Calculated properties

Q: What does PBE+U give for Ta2Co2O6F [No. 227]?
A: The cell volume per atom is 11.7 Å³ per atom.

Q: What does PBE give for ScCo3C [No. 221]?
A: The cell volume per atom is 11.0 Å³ per atom.

Q: What does LDA give for orthorhombic GeTe (remark: doubtful)?
A: The cell volume per atom is 26.0 Å³ per atom.
When GeTe (Fm-3m) is measured, the volume is 27.27 Å³/atom (diffraction).

Task: estimate the PBE+D3(BJ) result for 1T-HfS2 [P-3m1].
Answer: cell volume per atom 21.5 Å³ per atom

Task: estimate the PBEsol result for Ga2ScAlO6 [No. 148].
Answer: cell volume per atom 10.3 Å³ per atom

Q: What does PET-OMat-S (machine-learned potential) give for AuAg2In [No. 156] ((11-20) biaxial strain, ε = -2.4%)?
A: The cell volume per atom is 19.8 Å³ per atom.

Q: What does PET-OMAD-S (machine-learned potential) give for CrReS6 [No. 83]?
A: The cell volume per atom is 18.9 Å³ per atom.

Q: What does PBEsol give for Nb3C2 [P63/mmc]?
A: The cell volume per atom is 13.0 Å³ per atom.

Task: estimate the vdW-DF-C09 result for BaPd2Sb2 [No. 123].
Answer: cell volume per atom 25.0 Å³ per atom

Q: What does CHGNet 0.3.0 (machine-learned potential) give for double perovskite MgLa2TiO6 (6 GPa)?
A: The cell volume per atom is 12.0 Å³ per atom.
Experimentally, MgLa2TiO6 (P21/c) at ambient pressure has a volume of 12.10 Å³/atom (diffraction).

Q: What does PBEsol give for ordered AgCl0.6I0.4 [No. 71] ((001) biaxial strain, ε = +2%)?
A: The cell volume per atom is 23.2 Å³ per atom.

Task: estimate the PET-OMat-S (machine-learned potential) result for Zr2MoRh3 [R-3m] (-1.5% biaxial strain in the (0001) plane).
Answer: cell volume per atom 16.7 Å³ per atom

Task: estimate the WC result for RbKCa2F6 [No. 225].
Answer: cell volume per atom 17.1 Å³ per atom

Task: estimate the PBEsol result for HfNiSi [F-43m].
Answer: cell volume per atom 15.7 Å³ per atom

Task: estimate the SevenNet-0 (machine-learned potential) result for RuRh [No. 221].
Answer: cell volume per atom 14.0 Å³ per atom

Task: estimate the PBE result for Y3LuO6 [Cm].
Answer: cell volume per atom 13.5 Å³ per atom

Q: What does optB88-vdW give for ordered Nb0.4Ta0.6 [No. 139]?
A: The cell volume per atom is 18.2 Å³ per atom.

Task: estimate the LDA result for ZnO [No. 123].
Answer: cell volume per atom 13.1 Å³ per atom
In experiments on ZnO (P63mc), the volume is 11.90 Å³/atom (293 K, diffraction).

Q: What does PBE+U give for Rb4Cu3CoF12 [Amm2]?
A: The cell volume per atom is 14.4 Å³ per atom.

Q: What does LDA give for BaSnTi2O7 [No. 74]?
A: The cell volume per atom is 12.0 Å³ per atom.

Q: What does PBEsol give for VNbO4 [I-4m2]?
A: The cell volume per atom is 12.0 Å³ per atom.

Task: estimate the PBEsol+D3 result for ZnGaAlSe4 [I-4].
Answer: cell volume per atom 22.8 Å³ per atom

Task: estimate the PBEsol result for fcc ScH2.
Answer: cell volume per atom 8.8 Å³ per atom
When it is measured, the volume is 9.12 Å³/atom (diffraction).

Task: estimate the PBEsol result for V5B2Si T2 phase (+2% [001] uniaxial strain).
Answer: cell volume per atom 11.1 Å³ per atom
As measured, unstrained V5B2Si (I4/mcm) has a volume of 11.38 Å³/atom (diffraction).

Task: estimate the PBE result for TiMoN2O2 [No. 12] ((010) biaxial strain, ε = +1%).
Answer: cell volume per atom 13.0 Å³ per atom

Q: What does PBEsol give for FePtPdNi [No. 47] ((100) biaxial strain, ε = -2.4%)?
A: The cell volume per atom is 12.8 Å³ per atom.

Q: What does PBE give for CuAu-I-type GaSb0.5As0.5 ((110) biaxial strain, ε = +0.8%)?
A: The cell volume per atom is 27.2 Å³ per atom.

Task: estimate the PBE result for MgSiO3 [No. 60].
Answer: cell volume per atom 11.1 Å³ per atom
In experiments on it, the volume is 10.75 Å³/atom (diffraction).

Task: estimate the LDA result for WNb [Pm-3m] (at 16 GPa).
Answer: cell volume per atom 15.2 Å³ per atom

Q: What does SCAN give for ZnHgSSe [No. 25]?
A: The cell volume per atom is 23.9 Å³ per atom.

Task: estimate the MEAM (force field) result for Co2Ni5 [No. 71] (+1% [100] uniaxial strain).
Answer: cell volume per atom 11.0 Å³ per atom

Q: What does PBE give for Pb2NbSnS6 [No. 123]?
A: The cell volume per atom is 24.6 Å³ per atom.